Calculated properties

* orthorhombic FeNi (Pmm2): PBEsol lattice constant a 2.490 Å, length of lattice vector b 3.457 Å, c lattice constant 7.608 Å, crystal density 8.713 g/cc, ⟨dNN⟩ 2.460 Å; vs measured: FeNi (tetrataenite, P4/mmm): density 8.28 g/cm³
* TaMn2 (P63/mmc): PET-OMat-S (machine-learned potential) formation energy -0.3 eV per atom; vs measured: formation enthalpy -43.51 kJ/mol (C14 Laves, MgZn2-type, high-temperature direct synthesis calorimetry)
* wurtzite ZnO (P63mc), +3.6% shear strain between [1-100] and [0001]: PBE0@PBE calculated band gap Eg 3.1 eV; vs measured: unstrained ZnO (wurtzite, P63mc): band gap 3.37 eV (bulk)
* rhombohedral BiNbLi2O6 (R-3): PBE calculated band gap Eg 1.5 eV
* tetragonal Zn8Ni4Sc (I4/mmm): PBE formation energy -0.3 eV per atom
* rhombohedral LaRbS2 (R-3m), -2.4% biaxial strain in the (10-10) plane: HSE06@PBE calculated direct band gap 3.698 eV
* rhombohedral Co3IrSi4 (R3), +2% uniaxial strain along [0001]: PBE (remark: without LO-TO splitting) highest-frequency Γ mode without LO–TO splitting 408 1/cm
* rhombohedral MgB2ZrO6 (R-3), -1.5% biaxial strain in the (0001) plane: PBE (remark: doubtful) me* 2.99 m_e
* hexagonal ZrN (P-6m2): PET-OMAD-S (machine-learned potential) formation energy -1.6 eV per atom; vs measured: ZrN (Fm-3m): formation enthalpy -367.8 kJ/mol (powder, combustion calorimetry)
* tetragonal Mg2SrPAs (P4mm): HSE03 calculated direct band gap 2.206 eV
* monoclinic AlInSc2N4 (P2/m): PBEsol mean atomic volume 11 Å3/atom
* tetragonal Hf2GeSiSe2 (P-4m2): PET-OMat-S (machine-learned potential) bulk elastic modulus 99 GPa
* orthorhombic ordered NiIn0.5Al1.5 (Fmm2): PBEsol formation energy -0.3 eV per atom
* In3GaN4 (Pm), +0.8% uniaxial strain along [010]: PBEsol strain energy Es 0.438 meV per atom, σ (uniaxial, tension positive) 1.306 GPa
* LaYO3 (P-3m1), +2.4% biaxial strain in the (0001) plane: LDA lowest ω_opt(Γ) (< 0 if imaginary) 79.00 1/cm, direction-averaged optical dielectric constant 4.800, polarization-averaged long-wavelength refractive index 2.191, double refraction (ne − no) 0.003
* monoclinic Ta3HfSi4 (Pm): PBE ⟨d⟩ from the Ta site to its 7 NNs 2.672 Å
* CoFe (R-3m), +1.5% uniaxial strain along [0001]: PET-OMat-S (machine-learned potential) mean atomic volume 11 Å3/atom; vs measured: unstrained CoFe (Pm-3m): volume 11.66 Å³/atom (diffraction)
* orthorhombic Sn2PbBaO6 (Pmm2): MACE-MPA-0 (machine-learned potential) mean atomic volume 15 Å3/atom
* trigonal GeSi2 (P-3m1), +2% biaxial strain in the (0001) plane, other dimensions held: Tersoff (force field) strain energy Es 11.27 meV per atom, average in-plane normal stress (+ tensile, − compressive) 4.147 GPa
* In2GeHfO7 (Cm), -1.5% biaxial strain in the (001) plane: PBEsol (remark: doubtful) reciprocal of the direction-averaged inverse hole effective mass 3.394 m_e
* CdHgSeTe (R3m), on the lattice of MgHgSeTe: PBEsol lowest ω_opt(Γ) (< 0 if imaginary) 19.71 1/cm
* Sb2SeTe2, atomically thin sheet, +2.4% biaxial strain in its plane: r2SCAN CBM depth below vacuum 4.7 eV
* rhombohedral MoSTe (R3m), -2.4% biaxial strain in the (0001) plane, other dimensions held: LDA calculated band gap Eg 0.4 eV
* hexagonal ReNbS2Te2 (P-6m2): rev-vdW-DF2 electronic DOS in a window of about ±0.2 eV centered on the Fermi energy 0.560 states/eV per atom